Computed values

Compound	Symmetry	Case	Method	Remark	Result	measured
CdInSbSe	No. 160	-	HSE06	-	computed smallest direct gap 0.422 eV	-
Al2BAs3	No. 119	-	HSE06	-	computed smallest direct gap 1.636 eV	-
CdZn2SeTe2	No. 3	+2.4% uniaxial strain along [010], other dimensions held	HSE06	-	computed smallest direct gap 1.051 eV; energy relative to the unstrained cell 4.231 meV/atom; uniaxial stress, positive in tension 2.146 GPa	-
LiBaOH	No. 129	-	sX-LDA	-	computed smallest direct gap 2.828 eV	-
TiO2	No. 12	on the lattice of ZrO2	r2SCAN	-	computed smallest direct gap 2.398 eV	unstrained TiO2 (anatase, I41/amd): smallest direct gap 3.98 eV (experiment quoted from earlier work)
Fr2NaInF6	No. 225	-	LDA	-	computed smallest direct gap 4.973 eV	-
brownmillerite Sr2In2O5	No. 46	+0.8% uniaxial strain along [100]	HSE06	-	computed smallest direct gap 2.288 eV	-
Sb3AsO4F4	No. 1	-	rVV10	-	computed smallest direct gap 3.340 eV	-
HfO2	P42/nmc	-1.2% biaxial strain in the (100) plane	HISS	-	computed smallest direct gap 7.187 eV; energy relative to the unstrained cell 3.502 meV/atom; mean in-plane stress, positive in tension -4.339 GPa	unstrained HfO2 (phase not stated): smallest direct gap 5.9 eV
CdZn3STe3	No. 160	-	PBEsol	-	computed smallest direct gap 0.824 eV	-
Ge4SeTe3	Cmmm	-	HISS	-	computed smallest direct gap 0.263 eV	-
AgAlSe2	No. 115	-0.75% biaxial strain in the (001) plane	r²SCAN+SOC	-	computed smallest direct gap 1.275 eV	unstrained AgAlSe2 (chalcopyrite, I-42d): band gap 2.55 eV
CdIn2SiO6	No. 146	+2.25% biaxial strain in the (0001) plane, other dimensions held	B3LYP	-	computed smallest direct gap 3.262 eV	-
CsRbBi2F8	C2	-	LDA	-	computed smallest direct gap 4.456 eV	-
BeAg2GeTe3Se	No. 1	+3% biaxial strain in the (001) plane, other dimensions held	HSE06	-	computed smallest direct gap 1.222 eV; energy relative to the unstrained cell 14.96 meV/atom; mean in-plane stress, positive in tension 2.736 GPa	-
Au2ZnSiTe4	No. 82	-	GW (G0W0@r²SCAN)	-	computed smallest direct gap 0.568 eV	-
Mo3S3Se2Te	No. 8	+0.75% biaxial strain in the (001) plane	HSE06+D3(BJ)	-	computed smallest direct gap 1.694 eV; energy relative to the unstrained cell 1.749 meV/atom; mean in-plane stress, positive in tension 1.974 GPa	-
NaLaOsH6	No. 216	-	PBEsol+D3(BJ)	-	computed smallest direct gap 2.676 eV	-
LiTaRuGe	No. 216	-	DD-r²SCANH	-	computed smallest direct gap 2.057 eV	-
Sr2TiSnO6	No. 12	-	HISS	-	computed smallest direct gap 5.794 eV	-
LiYCl4	No. 12	-1% uniaxial strain along [010]	HSE06+D3	-	computed smallest direct gap 5.297 eV; energy relative to the unstrained cell 0.422 meV/atom; uniaxial stress, positive in tension -0.500 GPa	-
Si2GeSn	No. 160	at 8 GPa	HSE06	doubtful	computed smallest direct gap 0.815 eV	-
Ga2O3	No. 62	-	HSE06	doubtful: the cells may differ in a second way, such as a distortion that only some of them made, so their differences needn't come from the stated change	computed smallest direct gap 3.539 eV	Ga2O3 (β, C2/m): smallest direct gap 4.9 eV (ARPES)
Ge6S5Te	No. 12	-	M05-2X	-	computed smallest direct gap 2.252 eV	-
ZrSSe	P-3m1	-	vdW-DF3-opt2	-	computed smallest direct gap 1.179 eV	-
SnSi3	No. 8	on the lattice of GeSi3	HISS	-	computed smallest direct gap 1.083 eV	-
GaS	No. 166	-0.5% uniaxial strain along [0001]	TPSSh	-	computed smallest direct gap 2.408 eV	GaS (3-layer polytype, R-3m): band gap 2.55 eV (film, room-temperature photoluminescence)
Al5C3N	P63mc	-1.5% biaxial strain in the (10-10) plane	HSE06	-	computed smallest direct gap 2.312 eV	-
wurtzite ZnS	P63mc	at 4 GPa	WC	-	computed smallest direct gap 2.214 eV	ZnS (2H, P63mc) at ambient pressure: band gap 3.91 eV (2 K, gap at Gamma)
YTeBr	No. 59	+1% biaxial strain in the (001) plane	GW (G0W0@HSE06)	-	computed smallest direct gap 2.893 eV	-
Al3BN2P2	No. 115	at 4 GPa	HSE06	-	computed smallest direct gap 1.195 eV	-
MgGeSe2	No. 166	-	HSE06	-	computed smallest direct gap 1.542 eV	-